{"compound": "Ti3Fe5As4", "space_group": "Pm, #6", "method": "r²SCAN", "atomic volume [A^3/atom]": 14}
{"compound": "C5H7Br3N2", "space_group": "P2_1/c, #14", "method": "r²SCAN+rVV10", "atomic volume [A^3/atom]": 13, "experiment": "volume = 12.98 Å³/atom (150 K, diffraction)"}
{"compound": "CsAgPuCl6", "space_group": "P-31c, #163", "method": "r²SCAN+rVV10", "atomic volume [A^3/atom]": 35}
{"compound": "Pd3Ga", "space_group": "P4/mbm, #127", "method": "r²SCAN", "atomic volume [A^3/atom]": 15}
{"compound": "UCr4C4", "space_group": "I4/m, #87", "method": "r²SCAN", "atomic volume [A^3/atom]": 11}
{"compound": "La2NiAgZn", "space_group": "P2_1/m, #11", "method": "r²SCAN", "atomic volume [A^3/atom]": 24}
{"compound": "RbKSnS3", "space_group": "P-1, #2", "method": "r²SCAN+rVV10", "atomic volume [A^3/atom]": 31}
{"compound": "Cu2Co(AsO4)2", "space_group": "P-1", "method": "r²SCAN+U", "atomic volume [A^3/atom]": 12}